Computed values

In₃Al₃N₅P [P3m1, #156] was studied in PET-OMAD-S (machine-learned potential) (remark: without LO-TO splitting), where its top zone-centre optical mode equals 763 cm^-1.

FeNiO₂ (iron nickel oxide) [P4/mmm, #123] was studied in MACE-MPA-0 (machine-learned potential) (remark: without LO-TO splitting), where its top zone-centre optical mode equals 429 cm^-1.

Within DFT (PBE), scheelite SrWO4 [I41/a] (at 8 GPa) (remark: without LO-TO splitting) is found to have a top zone-centre optical mode of 922 cm^-1. As measured, SrWO4 (I41/a) at ambient pressure has a highest zone-centre phonon of 921 cm⁻¹ (room-temperature Raman scattering).

Ga₄TeSe₂S [P3m1, #156] was studied in PET-OMat-S+D3(BJ) (machine-learned potential) (remark: without LO-TO splitting), where its top zone-centre optical mode equals 308 cm^-1.

GaAlO₃ (gallium aluminum oxide) [R3c, #161] was studied in DFT (PBEsol) (remark: without LO-TO splitting), where its top zone-centre optical mode equals 702 cm^-1.

A free-standing 2D crystal of TiS₂ (titanium disulfide) was studied in GFN1-xTB (tight binding) (remark: without LO-TO splitting), where its top zone-centre optical mode equals 306 cm^-1.

ordered TiGa₀.₅Al₀.₅ [Cmmm, #65] (-0.75% uniaxial strain along [010]) was studied in DFT (PBE) (remark: without LO-TO splitting), where its top zone-centre optical mode equals 335 cm^-1.

CaY [Pm-3m] (-1% uniaxial strain along [110]) was studied in PET-MAD-S 1.6 (machine-learned potential) (remark: without LO-TO splitting), where its top zone-centre optical mode equals 176 cm^-1.

ordered Ga₀.₅Al₀.₅Sb [R3m, #160] was studied in SevenNet-0 (machine-learned potential) (remark: without LO-TO splitting), where its top zone-centre optical mode equals 280 cm^-1.

Within RPBE, CsCl-type rubidium iodide (+2% biaxial strain in the (001) plane, other dimensions held) (remark: without LO-TO splitting) is found to have a top zone-centre optical mode of 30 cm^-1. Measurements on RbI (Fm-3m) find a highest zone-centre phonon of 76 cm⁻¹ (film, far-infrared transmission).

Within DFT (PBEsol), Pb2GeSiO8 [Cmm2] (on the lattice of Sn2GeSiO8) (remark: without LO-TO splitting) is found to have a top zone-centre optical mode of 845 cm^-1.

Ge₂O₃ [P2₁/c, #14] was studied in MACE-MPA-0 (machine-learned potential) (remark: without LO-TO splitting), where its top zone-centre optical mode equals 603 cm^-1.

Within SevenNet-0 (machine-learned potential), HfVNb₂N₄ (hafnium vanadium niobium nitride) [P2/m, #10] (remark: without LO-TO splitting) is found to have a top zone-centre optical mode of 537 cm^-1.

Within GFN1-xTB (tight binding), Ga6AlP3As4 [R3m] (remark: without LO-TO splitting) is found to have a top zone-centre optical mode of 343 cm^-1.

Within DFT (LDA), MnAl [Pm-3m] (on the lattice of MnRh) (remark: without LO-TO splitting) is found to have a top zone-centre optical mode of 313 cm^-1.

Within r2SCAN+rVV10, Sb₂Te₃ (antimony telluride) [R-3m, #166] (+3% biaxial strain in the (0001) plane) (remark: without LO-TO splitting) is found to have a top zone-centre optical mode of 161 cm^-1. When unstrained Sb2Te3 (rhombohedral, R-3m) is measured, the highest zone-centre phonon is 165 cm⁻¹ (Raman spectroscopy).